Simulation summary

With PET-OMat-S (machine-learned potential), we obtain for rhombohedral ordered NiGe0.25Si0.75 (space group R3) ((10-10) biaxial strain, ε = +3%) an elastic strain energy of 13.12 meV atom⁻¹ and a mean in-plane stress (negative in compression) of 5.729 GPa. With HSE06@PBE, we obtain for rutile-type CaBr2 (space group P42/mnm) (-1% uniaxial deformation along [110]) a calculated minimum direct band gap of 5.843 eV. With GGA-PBEsol, we obtain for rhombohedral ordered Hf0.25Zr0.75O2 (space group R-3m) an orientationally averaged effective hole mass (harmonic average) of 0.703 m_0. Calculations on monoclinic BaPd2As2 (space group C2/m) with GGA-PBEsol yield a DOS near E_F (about ±0.2 eV) of 0.471 states/eV per atom. With PET-MAD-S 1.6 (machine-learned potential), we obtain for a freestanding sheet of ordered Hf0.75Zr0.25Se2 (uniaxial Δa/a_0 = +1.5%, with a the shortest lattice vector) an elastic strain energy of 1.707 meV atom⁻¹ and a uniaxial membrane stress (negative in compression) of 0.895 N/m. Calculations on tetragonal Li4AsH (space group I41/a) with PBE+D3 yield a minimum optical phonon frequency ω_min at the Γ point (imaginary modes negative) of 67.54 cm-1. With PET-OMat-S (machine-learned potential), we obtain for antifluorite Na2S (space group Fm-3m) (-0.8% biaxial strain in the (001) plane) an elastic strain energy of 0.475 meV atom⁻¹ and a mean in-plane stress (negative in compression) of -0.412 GPa. With GGA-PBEsol, we obtain for L12 PdAu3 (space group Pm-3m) a DOS near E_F (about ±0.2 eV) of 0.351 states/eV per atom. Calculations on tetragonal Ba2MgCl4I2 (space group I4/mmm) (pressurized to 0.5 GPa) with HSE06@PBE yield a calculated minimum direct band gap of 4.671 eV. Calculations on SnZrS2Se2 (space group P2/m) with PBE+D3(BJ) (remark: without LO-TO splitting) yield a highest optical phonon frequency at Γ of 309 cm-1. With GGA-PBEsol, we obtain for orthorhombic ordered Ta0.5Nb0.5P (space group Pmm2) a bulk modulus of 208 GPa. Calculations on Pt6InBi (space group P4/mmm) (+0.75% uniaxial strain along [001]) with SevenNet-0 (machine-learned potential) yield a cell volume per atom of 17.4 A^3/atom. Calculations on tetragonal SiO2 (space group I4/mmm) (-2% uniaxial deformation along [100]) with SCAN yield a calculated energy gap of 6.00 eV. Experiment gives unstrained SiO2 (amorphous) a band gap of 8.9 eV (approximate). With GGA-PBE, we obtain for monoclinic CoSb2 (+1% uniaxial deformation along [100]) a cell parameter a of 6.596 Å, a cell parameter along the b axis of 6.401 Å, a c-axis lattice parameter of 6.575 Å, a ρ_calc of 8.165 g cm⁻³, a mean NN distance of 2.541 Å and a minimum distance from Co to its nearest neighbors of 2.516 Å. Experimentally, CoSb2 (P21/c) has a = 6.508, b = 6.388, c = 6.543 Å (powder, on the paper's own axes). Experimentally, unstrained CoSb2 (P21/c) has a density of 8.34 g/cm³ (300 K). With GGA-PBE, we obtain for rhombohedral Mg2HfSiO6 (space group R3) a cell volume per atom of 10.2 A^3/atom. With PW91, we obtain for Li2TaSbO6 (space group P4/m) (remark: doubtful: it includes the strain energy of another functional's geometry) a ΔE_f of -2.11 eV atom⁻¹.